Crystal, Symmetry, Theory, Result, measured
orthorhombic CrHgF8, "Cmmm, no. 65", HSE06 hybrid DFT, theoretical least direct gap 1.18 eV, -
ScH3, R-3c, r2SCAN meta-GGA, theoretical least direct gap 1.21 eV, -
cubic NiCs2F6, "Fm-3m, no. 225", HSE06 hybrid DFT, theoretical least direct gap 4.71 eV, -
cubic NbAlBa2O6, "Fm-3m, no. 225", HSE06 hybrid DFT, theoretical least direct gap 4.49 eV, -
cubic BiIrZr, "F-43m, no. 216", HSE06 hybrid DFT, theoretical least direct gap 0.98 eV, -
tetragonal SI2, "P42nm, no. 102", r2SCANh, theoretical least direct gap 1.63 eV; density 3.96 g/cm³, -
tetragonal AcOI, "P4/nmm, no. 129", HSE06 hybrid DFT, theoretical least direct gap 4.80 eV, -
hexagonal MnCsBr3, "P63/mmc, no. 194", r2SCAN+U+rVV10, theoretical least direct gap 4.08 eV, -
trigonal Zn2MnAs2, "P-3m1, no. 164", HSE06 hybrid DFT, theoretical least direct gap 1.43 eV, -
monoclinic GaS, "C2/m, no. 12", HSE06 hybrid DFT, theoretical least direct gap 3.09 eV, "GaS (hexagonal layered, P63/mmc): smallest direct gap = 3.1 eV"
cubic LiF, "Fm-3m, no. 225", HSE06 hybrid DFT, theoretical least direct gap 11.67 eV, "band gap = 13.7 eV (single crystal, optical absorption)"
hexagonal Sc2O2S, "P63/mmc, no. 194", HSE06 hybrid DFT, theoretical least direct gap 3.77 eV, -
rhombohedral TiMg2GeO6, "R3, no. 146", r2SCAN meta-GGA, theoretical least direct gap 3.81 eV, -
LiScS2, R-3m, HSE06 hybrid DFT, theoretical least direct gap 3.65 eV, -
monoclinic H2B2P2O7, "C2, no. 5", HSE06 hybrid DFT, theoretical least direct gap 8.05 eV, -
rhombohedral FeF3, "R-3c, no. 167", r2SCAN+U, theoretical least direct gap 4.15 eV, -
Li2MgPdO3, Pmmm, r2SCAN meta-GGA, theoretical least direct gap 2.17 eV, -
orthorhombic ZnMgK2P2, "Pmmn, no. 59", HSE06 hybrid DFT, theoretical least direct gap 1.61 eV; density 2.43 g/cm³; energy above competing phases 88 meV/atom, -
trigonal MoSe2, "P31m, no. 157", HSE06 hybrid DFT, theoretical least direct gap 1.08 eV, MoSe2 (P63/mmc): smallest direct gap = 1.54 eV (spectroscopic ellipsometry)
rhombohedral AlAsO3, "R-3, no. 148", HSE06 hybrid DFT, theoretical least direct gap 5.70 eV, -
Li2HgSiSe4, I-42m, HSE06 hybrid DFT, theoretical least direct gap 2.30 eV; density 4.83 g/cm³; energy above competing phases -7 meV/atom, -
Mg2TaN3, Cmc21, HSE06 hybrid DFT, theoretical least direct gap 4.33 eV, -
NaCl-type CuI, -, HSE06 hybrid DFT, theoretical least direct gap 3.11 eV, "CuI (sphalerite, F-43m): band gap = 3.06 eV (298 K)"
rhombohedral Al4Sb2O9, "R-3, no. 148", HSE06 hybrid DFT, theoretical least direct gap 5.00 eV; theoretical band gap with spin-orbit coupling 4.27 eV, -